rubidium iron gallium fluoride RbFeGaF6 (P312) by HSE06 hybrid DFT -> theoretical energy gap between occupied and unoccupied states 3.540 eV, maximum site-projected spin moment 3.635 μ_B
calcium nickel indium antimonide Ca2Ni4InSb3 (P-4m2) by GGA-PBEsol -> DOS within ~0.4 eV of EF 0.553 states/eV per atom
BaPdCuSb2 (P4/nmm) by DFT-LDA (remark: doubtful) -> DOS within ~0.2 eV of EF 0.363 states/eV per atom
Au14AgAl intermetallic (P4/mmm), neutral antisite Al on the Au sublattice (Al_Au) (site 3 of 5), 32-atom cell, chemical potentials of the pure elements by HSE06 hybrid DFT (remark: doubtful: it includes the strain energy of another functional's geometry) -> defect formation energy -0.82 eV
thallium copper sulfide TlCuS (P4/nmm), free-standing 2D crystal, number of layers: 1 by GGA-PBEsol -> theoretical energy band gap 0.73 eV
cobalt nickel platinum selenide CoNi3Pt4Se16 (P1) by r2SCAN meta-GGA (remark: doubtful: it includes the strain energy of another functional's geometry) -> E_form -0.38 eV/atom
BaTi4S8 (R-3m) by WC -> DOS within ~0.4 eV of EF 0.536 states/eV per atom
Fe2BaP2O8 (R-3), Sn atom occupying a P lattice site (Sn_P), Sn doping level: 12.5% by r2SCAN meta-GGA -> lattice parameter a 4.891 Å, c 23.77 Å, doped-site bond distance d_avg, averaged over the 4 nearest neighbours 1.940 Å, relative variation of the volume per atom 2.803 %
La3ScSn12 intermetallic (P4/mmm), neutral Sn vacancy (V_Sn) (site 5 of 5), 32-atom supercell by AM05 -> DOS within ~0.4 eV of EF 0.558 states/eV per atom
Sr2InSn intermetallic (Fm-3m) by GGA-PBEsol -> DOS within ~0.2 eV of EF 0.670 states/eV per atom, mean Fermi speed 6.234 10⁵ m/s, Voigt–Reuss–Hill shear modulus 16.09 GPa, Young's modulus (Voigt–Reuss–Hill average) 41.52 GPa, second-order elastic constant C11 41.14 GPa, second-order elastic constant C12 28.97 GPa
germanium phosphide (R-3m), free-standing 2D crystal, N = 2 layers by HISS -> theoretical Eg^dir 2.747 eV [expt.: bulk GeP (C2/m): band gap 0.9 eV]
Pt5Sn2 intermetallic (P4/mmm) by r2SCAN meta-GGA -> E_form -0.39 eV/atom